DFT results

| Formula | Space group | Case | Theory | Remark | Result | observed |
|---|---|---|---|---|---|---|
| AlInSb2 | #115 | pressure: 4 GPa | LDA | without LO-TO splitting | ω_max(Γ) 336 cm-1 | - |
| TeMoO6 | #127 | pressure: 10 GPa | GLLB-SC | - | computed energy band gap 1.9 eV | - |
| CaSi2 (calcium disilicide) | #225 | - | LAK | - | D(E) averaged from about 0.2 eV below to about 0.2 eV above EF 0.430 states/eV per atom; average electron speed at the Fermi level 6.017 10⁵ m/s; energy relative to the R-3m phase 1067 meV/atom | - |
| NbTaC2 | #187 | -2.4% (0001) biaxial strain | r2SCAN+SOC | - | D(E) averaged from about 0.2 eV below to about 0.2 eV above EF 0.738 states/eV per atom; average electron speed at the Fermi level 3.639 10⁵ m/s; energy relative to the unstrained structure 27.89 meV/atom; direction-averaged in-plane stress σip (positive for tension) -16.56 GPa | - |
| PtNi | #187 | - | GGA-PBEsol | - | V/N 13 Å3/atom | - |
| Ta5HfC6 | #164 | - | PET-OMAD-S (machine-learned potential) | without LO-TO splitting | ω_max(Γ) 700 cm-1 | - |
| Mg2STe | #123 | - | GLLB-SC | - | conduction-band effective mass 0.31 m_0 | - |
| CdCl2 (cadmium chloride) | #166 | uniaxial strain ∥ [1-100]: +1.5%, transverse dimensions constant | PET-OMat-S+D3(BJ) (machine-learned potential) | - | lowest Γ-point phonon frequency excluding acoustic modes (imaginary reported as negative) 121.8 cm-1 | - |
| TaHfSi | #46 | - | GGA-PBEsol | - | E_form -0.7 eV per atom | - |
| CsAg3O2 | P-3m1 | - | HSE06+D3(BJ) | - | computed minimum direct energy gap 2.651 eV | - |
| VBiC2 | #186 | ε_biax = +2.4% in the (0001) plane, all other strains zero | SevenNet-0+D3(BJ) (machine-learned potential) | doubtful: it relaxed to a cell whose proportions differ from the given one's by over 8% | energy relative to the unstrained structure 12.18 meV/atom; direction-averaged in-plane stress σip (positive for tension) 5.429 GPa | - |
| SnCuAg2 | #6 | [010] axis strained uniaxially by -0.8% | GGA-PBE | - | cell length a 6.003 Å; length of lattice vector b 4.645 Å; unit cell dimension c 10.27 Å; crystallographic density Dx 9.235 g/cc; mean nearest-neighbour distance 2.831 Å; shortest Ag nearest-neighbour distance 2.788 Å | - |
| CdGeN2 (cadmium germanium nitride) | #156 | +1% (10-10) biaxial strain | GGA-PBEsol | - | computed energy band gap 0.0 eV | - |
| bcc chromium | - | - | r²SCAN | - | D(E) averaged from about 0.2 eV below to about 0.2 eV above EF 0.609 states/eV per atom; average electron speed at the Fermi level 5.673 10⁵ m/s; unscreened plasma energy averaged over polarisation directions 7.213 eV; orientationally averaged ρλ figure of merit 6.101 10⁻¹⁶ Ω m² | - |
| wurtzite zinc telluride | - | - | GGA-PBE | - | crystallographic density Dx 5.426 g/cc; mean nearest-neighbour distance 2.675 Å; cell length a 4.360 Å; unit cell dimension c 7.176 Å; mean bond length between the Te site and its 4 nearest neighbours 2.677 Å | a = 4.31, c = 7.09 Å (hexagonal high-temperature form, high-temperature form, above 430 C); ZnTe (sphalerite, F-43m): density = 5.668 g/cm³ |
| Mn2Na2K4O7 | #14 | - | PBE+U | - | V/N 18 Å3/atom | - |
| HYO2 | Pmn21 | - | GGA-PBE | - | V/N 12 Å3/atom | - |
| MnFe3Pd2Pt2 | P4mm | - | GGA-PBE | - | net spin moment 1.8 μB per atom | - |
| cubic perovskite lead titanate | - | - | PW91 | - | computed energy band gap 1.7 eV | - |
| CuS | Cccm | - | GGA-PBEsol | - | D(E) averaged from about 0.2 eV below to about 0.2 eV above EF 0.381 states/eV per atom; average electron speed at the Fermi level 6.394 10⁵ m/s; energy relative to the P42/mmc phase 0.10 meV/atom | - |
| In2PAs | #160 | [11-20] axis strained uniaxially by +2% | MACE-MPA-0 (machine-learned potential) | - | energy relative to the unstrained structure 2.274 meV/atom; axial stress under uniaxial loading (tensile positive) 1.288 GPa | - |
| K2SeBr6 (potassium hexabromoselenate) | #225 | [110] axis strained uniaxially by +0.5% | r²SCAN | doubtful | conduction-band effective mass 0.36 m_0 | - |
| m-hafnium oxide | - | -2.4% (001) biaxial strain | GGA-PBEsol | - | computed energy band gap 4.0 eV | unstrained HfO2 (monoclinic, P21/c): band gap = 6.0 eV (approximate) |
| zinc-blende iron mononitride | #216 | - | GGA-PBEsol | doubtful | V/N 9 Å3/atom | volume = 9.99 Å³/atom (diffraction) |
| VCaLiO4 | #63 | - | PBE+U | - | cell length a 6.070 Å; length of lattice vector b 9.150 Å; unit cell dimension c 6.669 Å | - |
| B2 CoAl | #221 | - | GGA-PBEsol | - | V/N 11 Å3/atom | - |
| Ni (nickel) | #229 | - | rSCAN | - | D(E) averaged from about 0.2 eV below to about 0.2 eV above EF 1.341 states/eV per atom; average electron speed at the Fermi level 3.178 10⁵ m/s; spin polarization near EF -78.62 %; largest local magnetic moment (spin contribution) 0.659 μB | Ni (Fm-3m): ordered moment = 0.6 μB (for Ni, reduced to saturation at 0 K) |
| CuLi3O3 | #136 | - | GGA-PBE | - | V/N 10 Å3/atom | - |
| Ag3ClBr2 | #164 | - | RPBE | - | compression modulus 29 GPa | - |
| Li2TaNbO6 | R-3 | +1% uniaxial strain along [11-20] | GGA-PBEsol | doubtful | conduction-band effective mass 0.60 m_0 | - |
| LiBS2 (lithium metathioborate) | #160 | pressure: 4 GPa | mBJ | - | hole effective mass (harmonic mean over directions) 0.909 m_0 | - |
| alpha-quartz silica | #154 | ε_biax = +2% in the (0001) plane, all other strains zero | GGA-PBE | - | lowest Γ-point phonon frequency excluding acoustic modes (imaginary reported as negative) 77.80 cm-1; mean electronic dielectric constant ε∞ 2.369 | unstrained SiO2 (α-quartz, P3121): electronic permittivity = 2.4 |